First-principles data

Q: What does DFT-HSE06 give for VMoIrAu in Pmmm?
A: The lowest ω<sub>opt</sub>(Γ) (< 0 if imaginary) is 67.73 1/cm.

Task: estimate the DFT-r2SCAN result for HfTaAl<sub>2</sub> in Cmmm, orthorhombic.
Answer: density of electronic states g(E) within roughly 0.2 eV on either side of the Fermi level 0.520 states/eV per atom, avg. Fermi velocity v<sub>F</sub> 5.422 10⁵ m/s, G<sub>VRH</sub> 76.49 GPa, Young's modulus E in the Hill approximation 194.5 GPa, Poisson's ratio (Hill) 0.271 and speed of sound (longitudinal, polycrystalline) 4.980 km s⁻¹

Task: estimate the optB88-vdW result for SnSi<sub>6</sub>C<sub>2</sub>Ge<sub>5</sub> in R3m, rhombohedral (remark: doubtful: it includes the strain energy of another functional's geometry).
Answer: heat of formation 0.3 eV per atom

Task: estimate the DFT-PBEsol result for Cd<sub>4</sub>BeTe<sub>5</sub> in R3m, rhombohedral (uniaxial [0001] strain of +1%) (remark: without LO-TO splitting).
Answer: maximum zone-center phonon frequency (no LO-TO splitting) 456 1/cm

Task: estimate the DFT-PBEsol result for V<sub>2</sub>Mn<sub>3</sub>Al in Cmmm, orthorhombic (remark: doubtful).
Answer: magnetic moment per atom 0.3 μ_B/atom

Q: What does DFT-PBEsol give for Zn<sub>2</sub>ZrO<sub>4</sub> in Pbam, orthorhombic?
A: The bulk modulus B is 166 GPa.

Q: What does evGW0@r2SCAN give for MgCdHg<sub>2</sub>Se<sub>4</sub> in I-42m, tetragonal (uniaxial [100] strain of -0.8%)?
A: The computed band gap E<sub>g</sub> is 1.0 eV.

Q: What does DFT-r2SCAN give for GaAlN2 in Cm (+1.5% uniaxial strain along [100])?
A: The maximum first-shell N–neighbour separation r<sub>max</sub> is 1.962 Å and the mean transverse strain ε<sub>trans</sub> is -0.358 %.

Q: What does RS-DDH give for RbInF2Cl2 in #123?
A: The computed band gap E<sub>g</sub> is 6.6 eV.

Task: estimate the DFT-r2SCAN result for Ga4AlBN2As4 in Cm.
Answer: cell volume per atom 17 Å^3/atom

Task: estimate the rev-vdW-DF2 result for CuAu<sub>2</sub>BiIn in P3m1, trigonal.
Answer: density of electronic states g(E) within roughly 0.2 eV on either side of the Fermi level 0.348 states/eV per atom

Task: estimate the DFT-r2SCAN result for Ca<sub>4</sub>AsSe<sub>2</sub>Cl in I4/mmm, tetragonal.
Answer: cell volume per atom 26 Å^3/atom

Task: estimate the DFT-HSE06 result for NbRu in Cmmm, orthorhombic.
Answer: cell volume per atom 16 Å^3/atom
In the lab, NbRu (P4/mmm) shows a volume of 15.88 Å³/atom (diffraction).

Q: What does DFT-HSE06 give for TiPtNiZn in I-4m2, tetragonal (uniaxial [100] strain of -2.25%)?
A: The cell volume per atom is 13 Å^3/atom.

Q: What does DFT-HSE06 give for Y<sub>2</sub>CoRu<sub>3</sub>P<sub>4</sub> in C222, orthorhombic?
A: The cell volume per atom is 15 Å^3/atom.

Task: estimate the DFT-PBEsol result for GaB<sub>2</sub>P<sub>2</sub>Sb in P3m1, trigonal (remark: doubtful: the gap is so narrow that the bands may be crossed or inverted).
Answer: computed band gap E<sub>g</sub> 0.1 eV